| Crystal | Symmetry | System | Theory | Remark | Result | experimental value |
|---|---|---|---|---|---|---|
| Ca₂MgAsClI₂ | Pm | - | DFT (LDA) | doubtful | hole eff. mass (directional harmonic avg.) 0.965 m_0 | - |
| Sn₂ZrF₈ | C2/m | +2.4% biaxial strain in (001), no Poisson relaxation | rVV10 | - | energy relative to the unstrained structure 5.940 meV atom⁻¹; ⟨σ∥⟩ (tension positive) 2.224 GPa | - |
| Al₂S₂Te | I4₁md | - | DFT (LDA) | - | calculated band gap 2.48 eV | - |
| SnSi3 | P-6m2 | +1% uniaxial strain along [0001], other dimensions held | r2SCAN+rVV10 | - | average DOS within approximately ±0.2 eV of the Fermi level 0.100 states/eV per atom | - |
| Sr₂LaTaO₆ | R3̄ | cell parameters taken from Ba₂LaTaO₆ | DFT-HSE06 | - | calculated band gap 5.13 eV | - |
| In₂ZrF₆ | P3̄m1 | -3.6% biaxial strain in (0001), no Poisson relaxation | rVV10 | without LO-TO splitting | highest Γ-point phonon frequency 555 1/cm | - |
| zinc blende CdSe | F4̄3m | - | DFT-HSE06 | - | volume 29.0 Å3/atom | CdSe (P63mc): volume 28.05 Å³/atom (diffraction) |
| Sc3Pd2Ni | P4/mmm | -3% uniaxial strain along [110] | DFT-HSE06 | - | calculated band gap 0.00 eV | - |
| Ti₂WMoS₂Se₆ | Pmm2 | +2% biaxial strain in (010), no Poisson relaxation | HISS+SOC | - | calculated band gap 0.00 eV | - |
| Ru₄CuAl₅ | P4/mmm | - | DFT-PBEsol | - | ΔEf -0.59 eV atom⁻¹ | - |
| AlScInN₃ | P2/m | - | MACE-MPA-0 (machine-learned potential) | - | isotropic shear modulus μ (Hill approximation) 112.3 GPa; E_VRH 283.7 GPa; Poisson's ratio (Voigt–Reuss–Hill average) 0.262; polycrystalline longitudinal sound velocity 7.817 km/s; isotropic aggregate VS 4.436 km/s; Debye temperature derived from elastic moduli 658.5 K | - |
| Rb2Zn2OSe2 | C2/m | +1% uniaxial strain along [100] | DFT-PBEsol | without LO-TO splitting | highest Γ-point phonon frequency 624 1/cm | - |
| Ni₇Cu | Fm3̄m | cell parameters taken from Pd₇Cu | DFT-HSE06 | - | lowest zone-center optical phonon frequency (negative if imaginary) 85.01 1/cm | - |
| K₅H₄Cl | Immm | cell parameters taken from Rb₅H₄Cl | DFT-HSE06 | - | calculated band gap 4.36 eV | - |
| TiHfCu₂Ge₄ | P4mm | - | TPSS | doubtful: it includes the strain energy of another functional's geometry | ΔEf -0.43 eV atom⁻¹ | - |
| PdNiSi₄ | R3̄m | - | DFT-HSE06 | - | K0 149 GPa | - |